Simulation summary

According to N12, Ga2Al3PAs4 (space group R3m) has a theoretical maximum gap around the Fermi energy of 1.237 eV and a theoretical E_LUMO − E_HOMO of 1.237 eV. According to HISS, the Pb_Sn defect (site 2 of 2) in Sn2GeSiO8 (space group Imm2) (1 in 8) has a theoretical maximum gap around the Fermi energy of 4.928 eV and a theoretical E_LUMO − E_HOMO of 4.928 eV. At the r²SCAN0 level, the F_O defect (next to 1 Cu and 1 Mo) in CuMoO4-III (1 in 16) (remark: not the ground state; doubtful: the moment doesn't fit the electron count, so bands are partly filled on this k-mesh) shows a theoretical maximum gap around the Fermi energy of 2.664 eV, a theoretical E_LUMO − E_HOMO of 0.000 eV, a total magnetic moment per cell of 2 Bohr magnetons and a highest spin magnetic moment among all atomic sites of 0.782 Bohr magnetons. According to DD-r²SCANH, Mg3Cd3Se4Te2 (space group P3m1) has a theoretical maximum gap around the Fermi energy of 1.974 eV and a theoretical E_LUMO − E_HOMO of 1.974 eV. According to HSE06, Cu2CdSiS2Se2 (space group C2) has a theoretical maximum gap around the Fermi energy of 1.903 eV and a theoretical E_LUMO − E_HOMO of 1.903 eV. At the r²SCANh level, B2PSb (space group R3m) shows a theoretical maximum gap around the Fermi energy of 0.917 eV and a theoretical E_LUMO − E_HOMO of 0.917 eV. According to LDA, the I_S defect in IrSF (space group R3m) (1 in 16) (remark: doubtful: the moment doesn't fit the electron count, so bands are partly filled on this k-mesh) has a theoretical maximum gap around the Fermi energy of 0.776 eV and a theoretical E_LUMO − E_HOMO of 0.000 eV. At the HSE06 level, the B_Ge defect in Tl2GeSe3 (space group P-1) (1 in 6) shows a theoretical maximum gap around the Fermi energy of 1.613 eV and a theoretical E_LUMO − E_HOMO of 0.000 eV. As measured, undoped Tl2GeSe3 (triclinic, P-1) has a band gap of 1.7 eV. At the HISS level, P substituting for S (next to 1 Zn) in Zn2In2S5 (space group R3m) (1 in 20) shows a theoretical maximum gap around the Fermi energy of 1.192 eV, a theoretical E_LUMO − E_HOMO of 0.000 eV and a highest spin magnetic moment among all atomic sites of 0.184 Bohr magnetons. Measurements on undoped Zn2In2S5 (IIIa, R3m) find a band gap of 2.5 eV (300 K, direct, E perpendicular to c, reflection). At the LDA level, the As_Si defect in Zn2SiO4 phase II (1 in 6) shows a theoretical maximum gap around the Fermi energy of 2.313 eV and a theoretical E_LUMO − E_HOMO of 0.000 eV. In experiments on undoped Zn2SiO4 (willemite, R-3), the band gap is 5.4 eV. According to GW (G0W0 from r²SCAN), Cs2LiMnO4 (space group Cmc21) has a theoretical maximum gap around the Fermi energy of 4.295 eV and a theoretical E_LUMO − E_HOMO of 4.295 eV. At the TM level, Ga2Al4As5Sb (space group R3) shows a theoretical maximum gap around the Fermi energy of 0.952 eV and a theoretical E_LUMO − E_HOMO of 0.952 eV. At the r2SCAN level, the Ge_Sn defect in pyrite-type SnO2 (1 in 16) shows a theoretical maximum gap around the Fermi energy of 1.544 eV and a theoretical E_LUMO − E_HOMO of 1.544 eV. Experimentally, undoped SnO2 (rutile, P42/mnm) has a band gap of 3.62 eV (298 K). According to LDA, Sn substituting for Ga in a sheet of RhGaSe3 (1 in 4) has a theoretical maximum gap around the Fermi energy of 0.279 eV and a theoretical E_LUMO − E_HOMO of 0.000 eV. At the PBEsol level, the Sb_Ti defect in pseudobrookite-type Al2TiO5 (1 in 6) shows a theoretical maximum gap around the Fermi energy of 2.623 eV and a theoretical E_LUMO − E_HOMO of 0.162 eV. At the r2SCAN level, As substituting for Ga in chalcopyrite CuGaSe2 (space group I-42d) (1 in 8) shows a theoretical maximum gap around the Fermi energy of 0.632 eV and a theoretical E_LUMO − E_HOMO of 0.632 eV. When undoped CuGaSe2 (I-42d) is measured, the band gap is 1.68 eV (bulk). According to LDA, the Se_S defect in CsCuS (space group Cmcm) (1 in 12) has a theoretical maximum gap around the Fermi energy of 1.627 eV and a theoretical E_LUMO − E_HOMO of 1.627 eV. At the LDA level, the Au_Cu defect in chalcopyrite CuBS2 (1 in 8) shows a theoretical maximum gap around the Fermi energy of 1.858 eV and a theoretical E_LUMO − E_HOMO of 1.858 eV. Measurements on CuBS2 (I-42d) find an optical gap of 3.61 eV (at an unstated temperature, by diffuse reflectance, on a powder). At the CAM-B3LYP level, Ca3SiO (space group Imma) shows a theoretical maximum gap around the Fermi energy of 2.929 eV and a theoretical E_LUMO − E_HOMO of 2.929 eV. Experiment gives it a band gap of 0.87 eV (powder, diffuse reflectance). According to r²SCANh, Ba5CrN5 (space group C2/m) has a theoretical maximum gap around the Fermi energy of 0.554 eV and a theoretical E_LUMO − E_HOMO of 0.541 eV. According to r²SCAN+rVV10, Bi2Se3 (space group R-3c) has a theoretical maximum gap around the Fermi energy of 0.825 eV and a theoretical E_LUMO − E_HOMO of 0.825 eV. When Bi2Se3 (trigonal layered, R-3m) is measured, the band gap is 0.2 eV (optical measurement). At the GFN1-xTB (tight binding) level, the P_Se defect (site 3 of 4) in ordered W0.25Mo0.75Se2 (space group P-6m2) (3.12% P) (remark: doubtful: it relaxed to a cell whose proportions differ from the given one's by over 8%) shows a theoretical maximum gap around the Fermi energy of 0.348 eV and a theoretical E_LUMO − E_HOMO of 0.000 eV. According to DD-RSH-CAM, the Ca_Ag defect in AgNCO (space group P21/m) (1 in 8) has a theoretical maximum gap around the Fermi energy of 2.335 eV, a theoretical E_LUMO − E_HOMO of 2.050 eV, a total magnetic moment per cell of 1 Bohr magnetons and a highest spin magnetic moment among all atomic sites of 0.292 Bohr magnetons. At the r²SCAN+D3(BJ) level, ZnP2O4H4 (space group Pmma) shows a theoretical maximum gap around the Fermi energy of 4.729 eV and a theoretical E_LUMO − E_HOMO of 4.729 eV.